DFT results

Crystal & Space group & experiment & Functional & Result \\
\hline
Al(OH)$_{3}$ & Cc & Al(OH)3 (P21/c): volume = 7.64 Å³/atom (diffraction) & r²SCAN+D4 & volume 6.7 Å³/atom \\
SrCa$_{2}$MoO$_{6}$ & P$\bar{1}$ & - & r²SCANh & volume 14.4 Å³/atom \\
V$_{11}$Ga$_{2}$Al$_{3}$ & Cmm2 & - & GGA-PBE & volume 13.9 Å³/atom \\
Cs$_{2}$ZnSnO$_{4}$ & I$\bar{4}$ & - & r²SCAN+rVV10 & net moment 0.00 μB/atom \\